DFT results

YTa2Ru3 in P-3m1 was studied in r²SCAN, where its bulk modulus equals 188 GPa. Within Boltzmann equation in r2SCAN+rVV10, Bi3ScO6 in R-3 is found to have a mean width of the phonons, as a share of their frequency, at 300 K by the Boltzmann equation in r2SCAN of 12.12 %. Within r2SCAN+rVV10, the (210) face of Mg2Ge2As3P in C2 is found to have a surface energy of 0.8 J/m2. Within r²SCAN, the (221) face of β-Mn-type W3Al2C is found to have a surface energy of 2.2 J/m2. Within HSE06, on the structure from r2SCAN+U, GeV3O9 in Cc is found to have an electronic permittivity of 4.14. bixbyite-type Fe2O3 was studied in Boltzmann equation in r2SCAN+U, where its share of the lattice thermal conductivity that is tunnelling between modes at 300 K by the Boltzmann equation in r2SCAN+U equals 12.99 % and its mean width of the phonons, as a share of their frequency, in r2SCAN+U at 300 K equals 2.2 %. Within r²SCAN, TiVB2 in Amm2 is found to have a bulk modulus of 247 GPa. Within r2SCAN+rVV10, the (114) surface of Cu4TiTe4 in I-42m (remark: may be polar) is found to have a surface energy of 0.7 J/m2. Within r2SCAN+rVV10, Y2Sn3Sb in I4_1/amd is found to have a magnetic moment of 0.0 μB/atom. The (11-23) face of PdSnF6 in R-3 was studied in r²SCAN, where its surface energy equals 0.6 J/m2. GaAlSe2 in P-6m2 was studied in ensemble Monte Carlo (on r2SCAN's valleys corrected by HSE06), where its fall of the electrons' velocity between the field of its maximum and twice that field equals 12 %, its maximum drift velocity of electrons equals 0.67 10⁷ cm/s, its field at which electrons reach 90% of their maximum velocity equals 140 kV/cm, its electron mobility along the field by Monte Carlo equals 80 cm²/(V s), its mean energy of electrons at 20 kV/cm equals 0.042 eV and its mean velocity of electrons over their first 50 nm at 20 kV/cm equals 0.14 10⁷ cm/s. The (010) face of GeSe in Cmcm was studied in r2SCAN+rVV10, where its surface energy equals 0.1 J/m2. Within HSE06, Sr2Ge3O8 in C2/m is found to have a magnetic moment of 0.0 μB/atom. Ta3GaC2 in P6_3/mmc was studied in r²SCAN, where its density equals 13.44 g/cm³, its energy above competing phases equals -7 meV/atom, its cohesive energy equals 7.63 eV/atom and its states at Fermi level equals 0.08 per eV per atom. Within HSE06, anti-Ruddlesden–Popper Ca4As2O is found to have a calculated band gap of 1.9 eV. orthorhombic MgSiN2 in Pna2_1 was studied in r2SCAN with independent particles and HSE06's gap, at 589 nm, where its birefringence at 589 nm, if that lies below the direct gap equals 0.021 and its refractive index at 589 nm, if that lies below the direct gap equals 2.00. KZn4SbO7 in P6_3mc was studied in r²SCAN, where its density equals 5.47 g/cm³, its energy above competing phases equals -7 meV/atom and its cohesive energy equals 3.94 eV/atom. MgPt8 in I4/mmm was studied in Eliashberg theory (on r2SCAN's linear response, with PBEsol's spin-orbit correction), where its Sommerfeld coefficient γ in r2SCAN, with any correction for spin-orbit coupling equals 33.12 mJ/(mol K²), its superconducting temperature by anisotropic Eliashberg theory in r2SCAN, with any correction for spin-orbit coupling equals 0.5 K, its electron-phonon coupling λ equals 0.44, its superconducting temperature by isotropic Eliashberg theory equals 0.5 K, its London penetration depth without defects in r2SCAN, with any correction for spin-orbit coupling equals 49 nm and its coherence length without defects in r2SCAN, with any correction for spin-orbit coupling equals 755 nm. Within r²SCAN, RbPd5Sb3 in Cmcm is found to have a phonon-limited resistivity at 300 K along the best direction in r2SCAN of 35.53 μΩ cm. BeHgSi2P4 in I-4 was studied in r2SCANh, where its calculated least direct gap equals 2.22 eV, its calculated band gap with spin-orbit coupling equals 1.90 eV, its density equals 4.31 g/cm³ and its energy above competing phases equals 36 meV/atom. chalcopyrite MgSnAs2 in I-42d was studied in AMSET without the carriers' screening of phonons (r2SCAN's bands fitted to HSE06's, with spin-orbit coupling), where its share of polar phonons in the pure crystal's scattering of holes at 900 K equals 87 %, its ratio of the best axis's peak power factor with holes at 900 K by AMSET to the worst axis's at that doping equals 1.0, its peak power factor with holes at 900 K by AMSET along the best axis equals 29.4 μW/(cm K²), its conductivity with 10¹⁹ holes per cm³ at 900 K by AMSET equals 33 S/cm and its mobility with 10¹⁹ holes per cm³ at 900 K by AMSET equals 20 cm²/(V s). Ga5P3Se3 in Pmm2 was studied in HSE06, where its complexity factor of the electrons in HSE06 equals 1, its electron mass in HSE06, in the lightest direction equals 0.16 mₑ, its electron mass in HSE06, in the heaviest direction equals 0.38 mₑ, its least vertical distance from the electrons' band to the next, near its edge, in HSE06 equals 0.19 eV, its assured complexity factor of the electrons in HSE06 equals 1 and its assured density-of-states mass of the electrons in HSE06 equals 0.24 mₑ. Within r²SCAN, AcAs in Fm-3m (temperature: 600, carriers: holes, doping: 19) is found to have a polar phonon's effective energy of 22 meV and a longitudinal modulus, as AMSET was given it of 118 GPa. WAl12 in Im-3 was studied in r²SCAN, where its volume equals 16 Å³/atom. YbZn2Sb2 in P-3m1 was studied in r²SCAN, where its density equals 7.27 g/cm³, its energy above competing phases equals -42 meV/atom, its cohesive energy equals 2.55 eV/atom and its states at Fermi level equals 0.27 per eV per atom. Gd2Ti2O5Te2 in I4/mmm was studied in r²SCAN, where its volume equals 19 Å³/atom. Within r²SCAN, LuCo3Be2 in P6/mmm is found to have a width of the hyperbolic range of photon energy of 0.00 eV, a chroma C* of 5, a lightness L* of 83, a redness a* of 0.00, a yellowness b* of 5 and a least plasma energy over polarisations of 3.63 eV. BaPt in P63/mmc was studied in PBEsol, where its volume equals 29 Å³/atom. When it is measured, the volume is 30.01 Å³/atom (293 K, diffraction). Within r²SCAN, Zr8N5 in R-3m is found to have a shear modulus of 85 GPa and a Young's modulus of 221 GPa. Within Meep, on r2SCAN with the gap of HSE06, NaCu2O2 in Pnma is found to have a wire-grid extinction ratio at 365 nm of 5.7 dB and a wire-grid transmittance at 365 nm of 85 %. BeSiSb2 in I-42d was studied in HSE06, where its calculated least direct gap equals 1.33 eV. The (100) face of tetragonal Na3PS4 in P-42_1c was studied in r²SCAN, where its surface energy equals 0.3 J/m2.